Calculated properties

## Co₈Si₃Ge (space group Pm), spins ferromagnetic
r2SCAN results
DOS within ~0.4 eV of E_F: 0.662 states/eV per atom
spin polarization around the Fermi energy: -39.07 %
maximum spin magnetic moment on a single atom: 1.151 Bohr magnetons

## WRe3STe7 (space group Pm)
rev-vdW-DF2 results
DOS within ~0.4 eV of E_F: 0.435 states/eV per atom

## Ni₃TlTe₃ (space group P6₃/m)
PBEsol results
DOS within ~0.4 eV of E_F: 0.846 states/eV per atom

## CdZnO₂ (space group P4mm), on the lattice of CdSnO2
rVV10 results
remark: doubtful
DOS within ~0.4 eV of E_F: 0.144 states/eV per atom

## white tin (tin)
r2SCAN+D3(BJ) results
DOS within ~0.4 eV of E_F: 0.445 states/eV per atom

## Ru₂PtAg (space group P3m1), +3% biaxial strain in the (0001) plane
WC results
DOS within ~0.4 eV of E_F: 0.763 states/eV per atom

## Nb₃W₃Co₆Ag (space group Cm)
r2SCAN results
DOS within ~0.4 eV of E_F: 1.002 states/eV per atom

## Cu2SSe (space group P-6m2)
r2SCAN results
DOS within ~0.4 eV of E_F: 0.313 states/eV per atom

## Ti₄MoN₃ (space group P6₃/mmc)
PW91 results
DOS within ~0.4 eV of E_F: 0.603 states/eV per atom

## La₃Ir₂ (space group R3̄)
LDA results
DOS within ~0.4 eV of E_F: 0.807 states/eV per atom

## RuVIr2Si8 (space group P2/m), at 2.5 GPa
optB88-vdW results
DOS within ~0.4 eV of E_F: 0.519 states/eV per atom

## La₄BiSb (space group Cmcm)
r2SCAN+SOC results
DOS within ~0.4 eV of E_F: 1.081 states/eV per atom

## orthorhombic bismuth nickelate, +1% biaxial strain in the (001) plane
LDA results
DOS within ~0.4 eV of E_F: 0.475 states/eV per atom
strain energy E_s: 1.346 meV atom⁻¹
mean in-plane normal stress in the tension-positive convention: 2.111 GPa

## NbW₃Si₈ (space group Cmmm)
PBE results
remark: doubtful: the k-mesh, or the interpolation on it, may be too coarse
DOS within ~0.4 eV of E_F: 0.232 states/eV per atom

## Ta3VW2N6 (space group Pmm2), +3% biaxial strain in the (001) plane
r2SCAN results
DOS within ~0.4 eV of E_F: 0.356 states/eV per atom
strain energy E_s: 43.72 meV atom⁻¹
mean in-plane normal stress in the tension-positive convention: 21.59 GPa

## SnMo₃Se₂Te₆ (space group Imm2)
r2SCAN+rVV10 results
DOS within ~0.4 eV of E_F: 0.312 states/eV per atom

## Ge₄Si₅C₅ (space group Cm), -1.2% uniaxial strain along [100]
GFN1-xTB (tight binding) results
DOS within ~0.4 eV of E_F: 0.136 states/eV per atom
strain energy E_s: 5.728 meV atom⁻¹
axial stress under uniaxial loading (tensile positive): -0.512 GPa

## HfV₃O₈ (space group Immm)
PBEsol results
DOS within ~0.4 eV of E_F: 0.471 states/eV per atom
spin polarization around the Fermi energy: 94.75 %
maximum spin magnetic moment on a single atom: 1.035 Bohr magnetons

## WMoN2 (space group Cc), -3% biaxial strain in the (001) plane, other dimensions held
r2SCAN results
DOS within ~0.4 eV of E_F: 0.349 states/eV per atom
mean in-plane normal stress in the tension-positive convention: -25.65 GPa

## Ta4Nb4SiCN4 (space group C222)
PBE results
DOS within ~0.4 eV of E_F: 0.425 states/eV per atom

## NiO (nickel oxide) (space group I4̄m2)
PBEsol results
remark: not the ground state; doubtful: it relaxed to a cell whose proportions differ from the given one's by over 8%
DOS within ~0.4 eV of E_F: 1.091 states/eV per atom
maximum spin magnetic moment on a single atom: 0.972 Bohr magnetons
expt.: NiO (Fm-3m): ordered moment = 2 μB (for Ni, bulk)

## Fe₃TlSe₃ (space group P6₃/m)
PBE results
DOS within ~0.4 eV of E_F: 0.582 states/eV per atom
spin polarization around the Fermi energy: 38.01 %
maximum spin magnetic moment on a single atom: 2.039 Bohr magnetons

## Mn₃PtN (space group R3̄m)
LDA results
DOS within ~0.4 eV of E_F: 1.290 states/eV per atom
maximum spin magnetic moment on a single atom: 1.603 Bohr magnetons

## W₂MoVS₈ (space group Pmm2), -2% biaxial strain in the (010) plane
PBE+D3(BJ) results
DOS within ~0.4 eV of E_F: 0.244 states/eV per atom
strain energy E_s: 12.77 meV atom⁻¹
mean in-plane normal stress in the tension-positive convention: -6.007 GPa

## PtCo2NiSi8 (space group P4/mmm), at 4 GPa
PBEsol results
DOS within ~0.4 eV of E_F: 0.222 states/eV per atom

## MnCu7As4 (space group Amm2), on the lattice of MnCu7Sb4
PBE results
DOS within ~0.4 eV of E_F: 0.406 states/eV per atom
spin polarization around the Fermi energy: 3.89 %
maximum spin magnetic moment on a single atom: 3.391 Bohr magnetons

## TaNb₅As₂P₄ (space group Imm2), +1% uniaxial strain along [001]
PBEsol results
DOS within ~0.4 eV of E_F: 0.270 states/eV per atom
strain energy E_s: 0.904 meV atom⁻¹
axial stress under uniaxial loading (tensile positive): 1.996 GPa

## Cr₇MoN₈ (space group Cm), +1.5% biaxial strain in the (001) plane
LDA results
remark: doubtful
DOS within ~0.4 eV of E_F: 0.617 states/eV per atom

## Pb₆C₅Ge (space group Pmm2)
r2SCAN results
DOS within ~0.4 eV of E_F: 0.107 states/eV per atom

## KFeF₃ (potassium iron(II) fluoride) (space group P4/mmm)
LDA (VWN) results
DOS within ~0.4 eV of E_F: 0.661 states/eV per atom
maximum spin magnetic moment on a single atom: 3.493 Bohr magnetons
expt.: KFeF3 (Pm-3m): ordered moment = 4.42 μB (for Fe)

## cobalt pentlandite (Co₉S₈)
r2SCAN results
DOS within ~0.4 eV of E_F: 0.434 states/eV per atom

## V2WMoTe8 (space group Pmm2), +1.5% biaxial strain in the (010) plane, other dimensions held
rev-vdW-DF2 results
remark: doubtful
DOS within ~0.4 eV of E_F: 0.543 states/eV per atom
strain energy E_s: 4.909 meV atom⁻¹